- Hf2Ti3CN4 [R-3m], Zr substituting for Hf, 25% Zr: r²SCAN lattice constant a 3.116 Å, lattice constant c 37.78 Å, mean distance from the doped site to its 6 nearest neighbours 2.282 Å, change in volume per atom 0.529 %
- Sb$_2$Te$_3$ [R$\bar{3}$m, no. 166]: PBE+D3(BJ) lattice constant a 4.264 Å, lattice constant c 29.75 Å, density 6.661 g/cm³, mean distance to the nearest neighbour 3.029 Å, mean spacing of the layers 9.916 Å [lab value: a = 4.25, c = 30.3 Å (tetradymite, 298 K), density 6.5 g/cm³ (rhombohedral)]
- Tl$_2$BiSbTe$_4$ [P$\bar{1}$, no. 2], Cd substitutional on Tl, on 1 of 8 sublattice sites: GGA-PBEsol lattice constant a 4.452 Å, lattice constant b 7.765 Å, lattice constant c 7.979 Å, mean distance from the doped site to its 6 nearest neighbours 3.158 Å, change in volume per atom -1.825 %
- Pt$_2$Pd$_2$GeSi$_3$ [Pm, no. 6], Ga substitutional on Ge, on 1 of 4 sublattice sites: GGA-PBEsol lattice constant a 5.592 Å, lattice constant b 3.562 Å, lattice constant c 6.028 Å, mean distance from the doped site to its 8 nearest neighbours 2.638 Å, change in volume per atom -0.265 %
- Sn3S5Se [P3m1], P substituting for Se, 1 in 4: PBE+D3(BJ) lattice constant a 3.672 Å, lattice constant c 17.75 Å, mean distance from the doped site to its 3 nearest neighbours 2.619 Å, change in volume per atom -0.531 %
- β-Si3N4 [P63/m]: DFT-LDA lattice constant a 7.577 Å, lattice constant c 2.893 Å, density 3.239 g/cm³, mean distance to the nearest neighbour 1.725 Å, shortest distance between two atoms 1.722 Å [lab value: a = 7.606 Å (β), density 3.19 g/cm³ (β, hexagonal, theoretical density)]
- CdSbS$_2$Br [C2/m, no. 12]: GGA-PBEsol lattice constant a 12.84 Å, lattice constant b 3.923 Å, lattice constant c 9.484 Å, β of the conventional cell 91.41 ° [lab value: a = 12.938 Å (293.15 K, X-ray diffraction, on the paper's own axes)]
- rock-salt LaS: GGA-PBE lattice constant a 5.878 Å, density 5.592 g/cm³, mean distance to the nearest neighbour 2.939 Å, mean distance from La to its 6 nearest neighbours 2.939 Å [lab value: a = 5.852 Å (fcc), density 5.75 g/cm³ (cubic)]
- geikielite (MgTiO$_3$), Al substitutional on Mg, on 1 of 8 sublattice sites: GGA-PBEsol lattice constant a 5.036 Å, lattice constant c 13.77 Å, mean distance from the doped site to its 6 nearest neighbours 1.954 Å, change in volume per atom -1.168 %
- Ga$_4$SeS$_3$ [P3m1, no. 156]: PBE+D3(BJ) lattice constant a 3.649 Å, lattice constant c 15.58 Å
- Ga2AlN3 [Cm], Mg substituting for Al (site 2 of 2), 16.7% Mg: GGA-PBEsol lattice constant a 11.64 Å, lattice constant b 3.174 Å, lattice constant c 7.523 Å, mean distance from the doped site to its 4 nearest neighbours 2.044 Å, change in volume per atom 1.113 %
- CdHgS$_2$ [R3m, no. 160]: r²SCAN lattice constant a 4.183 Å, lattice constant c 20.43 Å
- MgZnO$_2$ [P2, no. 3]: GGA-PBEsol lattice constant a 5.193 Å, lattice constant b 6.000 Å, lattice constant c 5.202 Å, β of the conventional cell 109.5 °
- Sn$_2$GeSi$_5$ [Cmm2, no. 35], Ga substitutional on Si (site 3 of 3), on 1 of 20 sublattice sites: GGA-PBEsol lattice constant a 8.062 Å, lattice constant b 8.111 Å, lattice constant c 5.793 Å, mean distance from the doped site to its 4 nearest neighbours 2.506 Å, change in volume per atom 0.406 %
- InAlP$_2$ [P3m1, no. 156], Si substitutional on Al, on 1 of 9 sublattice sites: GGA-PBE lattice constant a 4.042 Å, lattice constant c 6.645 Å, mean distance from the doped site to its 4 nearest neighbours 2.365 Å, change in volume per atom -0.139 %
- CoAl [P2$_1$3, no. 198], Si substitutional on Al, with 6.25% silicon: GGA-PBEsol lattice constant a 4.534 Å, mean distance from the doped site to its 13 nearest neighbours 2.577 Å, change in volume per atom -0.683 %
- GeSi$_3$ [C2, no. 5]: GGA-PBE lattice constant a 9.535 Å, lattice constant b 6.756 Å, lattice constant c 6.751 Å, density 3.381 g/cm³, mean distance to the nearest neighbour 2.374 Å, β of the conventional cell 134.9 °
- Na3As-type Na$_3$P: GGA-PBEsol lattice constant a 4.927 Å, lattice constant c 8.774 Å, density 1.800 g/cm³, mean distance to the nearest neighbour 2.869 Å, shortest distance between two atoms 2.844 Å [lab value: a = 4.99, c = 8.814 Å (Na3As type), density 1.75 g/cm³ (X-ray density)]
- HfTiV2O8 [Cm]: GGA-PBEsol lattice constant a 12.40 Å, lattice constant b 3.777 Å, lattice constant c 6.546 Å
- K$_5$Cl$_3$Br$_2$ [R$\bar{3}$m, no. 166], Sr substitutional on K (site 3 of 3), with 20% strontium: GGA-PBEsol lattice constant a 4.362 Å, lattice constant c 58.21 Å, mean distance from the doped site to its 6 nearest neighbours 3.244 Å, change in volume per atom -1.025 %
- Hg$_3$SeTe$_2$ [I$\bar{4}$m2, no. 119], I substitutional on Se, on 1 of 5 sublattice sites: r²SCAN lattice constant a 4.621 Å, lattice constant c 19.40 Å, mean distance from the doped site to its 4 nearest neighbours 3.197 Å, change in volume per atom 2.832 %
- CoNiF4 [Cmmm]: GGA-PBE lattice constant a 6.662 Å, lattice constant b 6.683 Å, lattice constant c 3.179 Å, density 4.543 g/cm³, mean distance to the nearest neighbour 2.026 Å, shortest distance between two atoms 2.023 Å
- Ba2TiSnO6 [P4/mmm]: GGA-PBEsol lattice constant a 5.723 Å, lattice constant c 4.067 Å, density 6.698 g/cm³, mean distance to the nearest neighbour 2.166 Å, mean distance from Ba to its 12 nearest neighbours 2.867 Å
- Si$_5$C$_3$Ge$_2$ [C2, no. 5], Al substitutional on Si (site 3 of 3), with 6.67% aluminum: GGA-PBEsol lattice constant a 10.48 Å, lattice constant b 4.832 Å, lattice constant c 7.562 Å, mean distance from the doped site to its 2 nearest neighbours 2.038 Å, change in volume per atom 0.372 %
- BaGaO$_2$F [P4/mmm, no. 123]: DFT-LDA lattice constant a 3.882 Å, lattice constant c 4.098 Å, density 6.938 g/cm³, mean distance to the nearest neighbour 2.123 Å, mean distance from Ga to its 6 nearest neighbours 1.977 Å
- NiAl3 [Pnma]: GGA-PBE lattice constant a 6.595 Å, lattice constant b 7.410 Å, lattice constant c 4.821 Å, density 3.937 g/cm³, mean distance to the nearest neighbour 2.448 Å, shortest distance between two atoms 2.446 Å [lab value: a = 6.61 Å (ε, oP16, on the paper's own axes), density 3.95 g/cm³ (ε)]
- NbFeSb [F$\bar{4}$3m, no. 216], Ge substitutional on Sb, on 1 of 8 sublattice sites: r²SCAN lattice constant a 5.899 Å, mean distance from the doped site to its 4 nearest neighbours 2.524 Å, change in volume per atom -1.273 %
- Hf$_3$NbN$_4$ [Pm$\bar{3}$m, no. 221], Mo substitutional on Hf, on 1 of 12 sublattice sites: GGA-PBE lattice constant a 4.502 Å, mean distance from the doped site to its 6 nearest neighbours 2.270 Å, change in volume per atom -0.789 %
- Ga$_4$Sb$_3$P [P$\bar{4}$3m, no. 215], Se substitutional on Sb, with 8.33% selenium: r²SCAN lattice constant a 5.956 Å, mean distance from the doped site to its 4 nearest neighbours 2.593 Å, change in volume per atom -0.333 %
- BaCaNb$_2$O$_6$ [P4/mmm, no. 123]: r²SCAN lattice constant a 4.047 Å, lattice constant c 8.099 Å, density 5.749 g/cm³, mean distance to the nearest neighbour 2.176 Å, mean distance from Ca to its 12 nearest neighbours 2.820 Å
- BiNbS$_2$Se$_2$ [Pm, no. 6]: PBE+D3(BJ) lattice constant a 5.706 Å, lattice constant b 3.673 Å, lattice constant c 6.923 Å, density 5.999 g/cm³, mean distance to the nearest neighbour 2.524 Å, β of the conventional cell 91.80 °
- NbS$_2$, free-standing 2D crystal: GGA-PBEsol lattice constant a 3.299 Å, height between the outermost atoms 3.115 Å